PET-MAD-S 1.6 (machine-learned potential) run on WSiC2 [Pm, no. 6] finished: K_0 = 236 GPa
PBE+rVV10L run on CoNi3Ge2Si2 [P4mm, no. 99], -1.6% uniaxial strain along [001] finished: N(E) within ~0.2 eV of E_F = 0.227 states/eV per atom
DFT-PBEsol run on RuRh2CoAl4 [P4mm, no. 99], -1.5% biaxial strain in the (001) plane finished: calculated energy band gap = 0.00 eV
DFT-PBE run on AlSb [F-43m, no. 216], +0.8% uniaxial strain along [110] (remark: without LO-TO splitting) finished: highest-frequency Γ mode without LO–TO splitting = 305 cm-1; vs experiment: unstrained AlSb (F-43m): highest zone-centre phonon 319 cm⁻¹ (infrared reststrahlen reflectivity)
DFT (LDA) run on ScAlO3 [R3m, no. 160] (remark: doubtful: it includes the strain energy of another functional's geometry) finished: formation energy from the elements = -3.26 eV per atom
DFT-PBEsol run on ordered WS1.5Se0.5, nanosheet (remark: doubtful) finished: electron band mass = 0.39 m_0
PBE+D3(BJ) run on MgI2O6 [P3, no. 143], -0.8% biaxial strain in the (0001) plane finished: calculated energy band gap = 3.28 eV
hybrid DFT (HSE06) run on Bi2SeTe2, nanosheet finished: calculated energy band gap = 1.35 eV
GLLB-SC run on Ti2N2O [Cmc2_1, no. 36] (remark: doubtful: the k-points may have missed a band edge, or a crossing of bands) finished: electron band mass = 1.02 m_0
PET-MAD-S 1.6+D3(BJ) (machine-learned potential) run on ZrPtGe [F-43m, no. 216] finished: K_0 = 150 GPa
DFT (r2SCAN) run on SnGe2Si3N8 [Pm], -2.4% biaxial strain in the (010) plane finished: strain energy per atom = 17.25 meV/atom, mean biaxial stress (tension positive) = -9.780 GPa
DFT-PBE run on ScBN2 [P3m1, no. 156] finished: hole effective mass (harmonic mean over directions) = 1.118 m_0
SCAN run on InGaAsSb [Pmm2, no. 25], -1.5% biaxial strain in the (010) plane finished: calculated energy band gap = 0.00 eV
GW (G0W0 from PBE) run on LaTaO4 [P-4m2, no. 115] finished: calculated smallest direct gap = 3.922 eV
DFT-PBEsol run on Ga5N2As3 [C2, no. 5], -2% biaxial strain in the (100) plane finished: maximum distance from N to its first-shell neighbors = 2.023 Å, ε_⊥ (normal to the (100) plane) = 1.720 %
DFT (LDA) run on Hf3V2Se8Te2 [P3m1, no. 156], +0.75% uniaxial strain along [1-100] finished: net magnetization = 0.15 μB/atom
DFT-PBEsol run on HfWTi2O8 [C222, no. 21], +2% biaxial strain in the (001) plane finished: a-axis length = 5.629 Å, unit-cell parameter b = 9.937 Å, c-axis length = 5.378 Å, density = 6.470 g/cm³, mean nearest-neighbour distance = 1.967 Å, d_min(Ti–first shell) = 1.957 Å
DFT (r2SCAN) run on Rb2Sn2O3 [R-3m, no. 166] (remark: without LO-TO splitting) finished: highest-frequency Γ mode without LO–TO splitting = 696 cm-1
DFT-PBE run on BaSrNb2O6 [P4/mmm, no. 123], +2% biaxial strain in the (100) plane finished: mean atomic volume = 14.1 Å³/atom
DFT-PBEsol run on TiHf2Si6 [C222, no. 21] finished: mean atomic volume = 15.2 Å³/atom
MACE-MPA-0 (machine-learned potential) run on ThP2C [R-3m], on the lattice of ThB2C (remark: without LO-TO splitting) finished: highest-frequency Γ mode without LO–TO splitting = 1718 cm-1
vdW-DF-cx+U run on fluorite HfO2 finished: mean atomic volume = 10.6 Å³/atom; vs experiment: volume 11.15 Å³/atom (diffraction)
PET-OMAD-S (machine-learned potential) run on SnGe2S3 [Cm, no. 8] finished: K_0 = 41 GPa
PET-OMat-S (machine-learned potential) run on GeSi2 [Cm, no. 8], +1.5% biaxial strain in the (001) plane finished: mean atomic volume = 21.8 Å³/atom